rock-salt ZrN (space group Fm-3m), +2.4% biaxial strain in the (001) plane | GGA-PBEsol | volume 12.3 Å³/atom; vs experiment: unstrained ZrN (Fm-3m): volume 11.99 Å³/atom (diffraction)
D022 TaAl3 (space group I4/mmm), +1% uniaxial strain along [110] | EAM (force field) | volume 16.9 Å³/atom; vs experiment: unstrained TaAl3 (I4/mmm): volume 15.75 Å³/atom (293 K, diffraction)
bcc Cs | SevenNet-l3i5 (machine-learned potential) (remark: doubtful: the result may have an error that comes from the set-up or the analysis) | volume 108.3 Å³/atom; vs experiment: volume 111.66 Å³/atom (78 K, diffraction)
PtRu2GaAl2 (space group Cmmm), at 10 GPa | GGA-PBE | volume 13.3 Å³/atom
nickel titanium lead oxide Ni4TiPbO8 (space group F-43m) | MACE-MPA-0 (machine-learned potential) (remark: not the ground state) | volume 11.3 Å³/atom
wurtzite GaSb (space group P6_3mc), (0001) biaxial strain, ε = +2.4% | PET-MAD-S 1.6+D3(BJ) (machine-learned potential) | volume 29.5 Å³/atom
TiO2(B) (space group C2/m), -0.75% biaxial strain in the (100) plane | rigid-ion Morse (force field) (remark: doubtful: it relaxed to a cell whose proportions differ from the given one's by over 8%) | volume 12.2 Å³/atom; vs experiment: unstrained TiO2 (P42/mnm): volume 10.40 Å³/atom (diffraction)
BN (space group F-43m), (001) biaxial strain, ε = +2% | GFN1-xTB (tight binding) | volume 6.1 Å³/atom; vs experiment: unstrained BN (F-43m): volume 5.91 Å³/atom (diffraction)
silver indium telluride AgInTe2 (space group P3m1) | GGA-PBEsol | volume 33.2 Å³/atom; vs experiment: AgInTe2 (I-42d): volume 33.02 Å³/atom (diffraction)
zinc tin oxide ZnSn3O4 (space group P4mm) | LDA | volume 16.1 Å³/atom
mercury zinc bismuth iodide HgZnBiI (space group P3m1) | PET-OMat-S (machine-learned potential) | volume 37.6 Å³/atom
ordered Ge0.125Si0.875 (space group Cm), P = 1.5 GPa | Tersoff (force field) | volume 20.0 Å³/atom
Sb3N5 (space group Cmcm), +1.2% uniaxial strain along [001] | PET-OMat-S (machine-learned potential) | volume 14.2 Å³/atom
Sb2STe2 (space group R3m) | LDA | volume 28.0 Å³/atom
Pr2MoN2O2 (space group P-6m2), at 2.5 GPa | CHGNet 0.3.0 (machine-learned potential) | volume 15.1 Å³/atom
ordered Hg0.5Mg0.5S (space group P3m1), uniaxial strain ∥ [0001]: +2% | SevenNet-l3i5 (machine-learned potential) | volume 25.3 Å³/atom